{"formula": "Ca2Ta3N6", "sg": "C2/m", "xc": "r2SCAN", "density [g/cm³]": 8.29, "energy above competing phases [meV/atom]": 26, "cohesive energy [eV/atom]": 6.55, "states at Fermi level [per eV per atom]": 0.22}
{"formula": "LiSc8(NH)(NH2)3F20", "sg": "P1", "xc": "r2SCAN", "volume [Å³ per atom]": 12.0}
{"formula": "Ta3WCo8BeGa3", "sg": "Pm-3m", "xc": "r²SCAN, from the Fermi surface", "mean plasma frequency [eV]": 3.03}
{"formula": "CaYAlGeO6", "sg": "Pc", "xc": "r2SCAN", "formation energy [eV per atom]": -3.06}
{"formula": "AlMo(PO4)3 (10-14)", "sg": "R-3", "xc": "r2SCAN", "surface energy [J/m²]": 1.01}
{"formula": "Ti6RhGa", "sg": "P-6m2", "xc": "r2SCAN", "magnetic moment [μB per atom]": 0.12}
{"formula": "hafnon (hafnium silicate)", "experiment": "density 7 g/cm³ (tetragonal, 298 K)", "xc": "r2SCAN", "density [g/cm³]": 6.95, "energy above competing phases [meV/atom]": -40, "cohesive energy [eV/atom]": 7.18}
{"formula": "uranyl sulfate", "sg": "C2/m", "xc": "HSE06", "calculated least direct gap [eV]": 4.75}
{"formula": "W2Mn2SiB4", "sg": "Immm", "xc": "r2SCAN", "volume [Å³ per atom]": 9.7}
{"formula": "Sr39NdCu15HgO64", "sg": "P1", "xc": "r²SCAN+U", "density [g/cm³]": 5.57, "energy above competing phases [meV/atom]": 51}
{"formula": "HfZr3Sn4O12", "sg": "P1", "case": "N on O's site", "xc": "r²SCAN+rVV10, against HSE06's band edges", "dopant acceptor level above the valence-band top [eV]": 0.42, "defect's deepest level, from the nearer band edge [eV]": 0.42}
{"formula": "TlPd2O4", "sg": "I41/a", "xc": "r2SCAN", "formation energy [eV per atom]": -0.67}
{"formula": "Sr2PdSe", "sg": "I41/amd", "xc": "r2SCAN", "formation energy [eV per atom]": -1.35}
{"formula": "KGe3P3", "sg": "C2/m", "xc": "r²SCAN+rVV10", "shear modulus [GPa]": 16, "Young's modulus [GPa]": 40}
{"formula": "CuZn7Al7GeP8S8", "sg": "Cm", "xc": "r²SCANh", "volume [Å³ per atom]": 19.8}
{"formula": "BaSiSe2S (101)", "sg": "Pnma", "xc": "r2SCAN", "surface energy [J/m²]": 0.36}
{"formula": "La2O2(O2)", "sg": "C2/m", "xc": "HSE06", "calculated band gap [eV]": 5.29}
{"formula": "Zn2(NH2)F3", "sg": "P21/m", "xc": "r2SCAN", "density [g/cm³]": 3.95, "energy above competing phases [meV/atom]": 12, "cohesive energy [eV/atom]": 3.50}
{"formula": "Na2SbAsTe4", "sg": "P2/m", "xc": "r²SCAN+rVV10", "bulk modulus [GPa]": 35}
{"formula": "LiCuHgSiS4", "sg": "I-4", "xc": "HSE06", "formation energy [eV per atom]": -0.74}
{"formula": "CuPd(HCO3)(NO3)3", "sg": "P21", "xc": "r²SCAN+U+rVV10", "formation energy [eV per atom]": -0.62}
{"formula": "Sn2SeI2", "sg": "R-3m", "xc": "rev-vdW-DF2", "formation energy [eV per atom]": -0.49}
{"formula": "CuMgTi2O6", "sg": "P-1", "xc": "r²SCAN+U", "volume [Å³ per atom]": 10.3}
{"formula": "Rb2Y3BO4N2", "sg": "R-3m", "xc": "PBEsol ΔSCF, scaled to measurement", "estimated energy of Ce³⁺'s lowest 4f-5d absorption [eV]": 2.40}